According to r2SCAN, Al2Se2Te (I4_1md, tetragonal) (under 2 GPa) has a lowest ω_opt(Γ) (< 0 if imaginary) of 55.16 cm^-1, a mean κ_lat (T = 300 K) of 3.856 W/(m·K), a κ_lat ⊥ c at 300 K of 3.797 W/(m·K), a phonon thermal conductivity along the c-axis at 300 K of 3.973 W/(m·K) and an average lattice thermal conductivity of the isotopically pure crystal at 300 K of 3.948 W/(m·K). According to r2SCAN, tetragonal perovskite BaPbO3 has a cell volume per atom of 15.8 Å³ per atom. In experiments on BaPbO3 (C2/m), the volume is 15.47 Å³/atom (diffraction). At the r2SCAN level, Zr3Te (Pm-3n, cubic) shows a density of states within about 0.2 eV of the Fermi energy of 1.199 states/eV per atom, a VRH shear modulus G of 27.89 GPa, a modulus of elasticity (Hill average) of 76.83 GPa, an elastic stiffness c11 of 190.5 GPa, an elastic stiffness c12 of 61.09 GPa and an elastic stiffness c44 of 14.60 GPa. At the HSE06 level, GeSSe (Cc, monoclinic) shows a cell volume per atom of 26.7 Å³ per atom.